First-principles data

PET-OMat-S (machine-learned potential) run on Ga5InPSb5 (No. 25) finished: E_f = -0.1 eV per atom
BLYP run on hexagonal CrSi2, (0001) in-plane biaxial strain of -3% (remark: without LO-TO splitting) finished: highest-frequency Γ mode without LO–TO splitting = 443 cm⁻¹ [lab value: unstrained CrSi2 (P6422): highest zone-centre phonon = 456 cm⁻¹ (single crystal, 295 K, circularly polarised Raman)]
PET-OMAD-S+D3(BJ) (machine-learned potential) run on rhombohedral S2W, +2.4% uniaxial deformation along [1-100] finished: average κ_L at 300 K = 110.3 W m⁻¹ K⁻¹, κ_L perpendicular to c at 300 K = 162.1 W m⁻¹ K⁻¹, c-axis lattice thermal conductivity at 300 K = 6.596 W m⁻¹ K⁻¹, orientation-averaged phonon thermal conductivity at 300 K for isotopically pure material = 140.7 W m⁻¹ K⁻¹ [lab value: unstrained S2W (P63/mmc): thermal conductivity = 53 W/(m K) (bilayer), thermal conductivity = 124 W/(m K) (in the basal plane, 295 K), thermal conductivity = 2.9 W/(m K) (along c, 295 K, frequency-domain thermoreflectance)]
r²SCAN run on AuBr2Cl4Fr2Sc (No. 139) finished: m_h* (harmonic average over directions) = 0.896 m_e
MS2 run on AuNTi3 (No. 194) finished: calculated bandgap = 0.0 eV
AM05 run on At2H4Li3Na3 (No. 21) finished: m_h* (harmonic average over directions) = 0.775 m_e
r²SCAN run on GdLuCo2Si2 (Imma) finished: density of states within about 0.4 eV of the Fermi energy = 0.581 states/eV per atom, near-E_F spin polarization = 9.84 %, isotropic shear modulus μ (Hill approximation) = 72.14 GPa, Hill-averaged Young's modulus = 175.0 GPa, Γ-point frequency of the computational cell's topmost phonon branch = 380.1 cm⁻¹, largest local spin magnetic moment μ_spin = 7.249 μ_B
PBEsol on HSE06 bands with spin–orbit coupling run on HNbS2 (No. 160) finished: electron mobility averaged over all directions at 300 K = 174.8 cm²/Vs, 300 K electron mobility parallel to the basal plane = 165.6 cm²/Vs, electron mobility (∥ c, 300 K) = 193.0 cm²/Vs, isotropically averaged hole mobility (T = 300 K) = 112.3 cm²/Vs, μ_h in the basal plane at 300 K = 143.6 cm²/Vs, c-axis μ_p at 300 K = 49.70 cm²/Vs
PET-OMAD-S (machine-learned potential) run on AlCu2Se4Tl (No. 82) finished: lowest zone-center optical phonon frequency (negative if imaginary) = 53.77 cm⁻¹, average κ_L at 300 K = 3.369 W m⁻¹ K⁻¹, κ_L perpendicular to c at 300 K = 3.535 W m⁻¹ K⁻¹, c-axis lattice thermal conductivity at 300 K = 3.039 W m⁻¹ K⁻¹, orientation-averaged phonon thermal conductivity at 300 K for isotopically pure material = 3.388 W m⁻¹ K⁻¹
r²SCAN run on AuBiCsNa (No. 40) finished: calculated bandgap = 0.7 eV
LDA run on Sc3CoAl3Si2 (P-62m) finished: density of states within about 0.2 eV of the Fermi energy = 0.326 states/eV per atom
DD-r²SCANH+SOC run on F6SeSr (No. 12) finished: calculated smallest valence-to-conduction band gap at the same k-point = 8.537 eV